First-principles data

crystal  space group  system  functional  remark  result  lab value
HgZn5S4Se2  Cm  (001) plane strained biaxially by +1.5%  PBE  -  volume per atom 22.7 Å3/atom  -
Eu2Co2In  P4/mbm  -  PBE+U  -  volume per atom 23.2 Å3/atom  -
cubic Li3Bi  Fm-3m  -  LDA  -  isotropic shear modulus μ (Hill approximation) 25.14 GPa; E_Hill 60.16 GPa; elastic tensor component C11 45.74 GPa; elastic tensor component C12 26.69 GPa; elastic tensor component C44 47.01 GPa  -
TaV2MoCN3  P3m1  -  r2SCAN+rVV10  -  calculated E_g 0.00 eV  -
cubic NdCoO3  -  -  PBE  not the ground state  volume per atom 10.9 Å3/atom  volume 10.72 Å³/atom (diffraction)
ZrNb3Mo2N6  P3m1  +2.4% biaxial strain in the (0001) plane, other dimensions held  PBE  -  electronic DOS in a window of about ±0.4 eV centered on the Fermi energy 0.425 states/eV per atom; E(ε) − E(0) 24.54 meV per atom; mean in-plane stress (negative in compression) 14.42 GPa  -
Co2GeSi  P2_1  -  PBEsol  -  minimum first-shell coordination distance d_min of Ge 2.343 Å; longest Ge–neighbour distance in the first coordination sphere 2.805 Å  -
Pb2BiNbO6  Amm2  -  r²SCAN  -  m_h* (harmonic average over directions) 0.662 m₀  -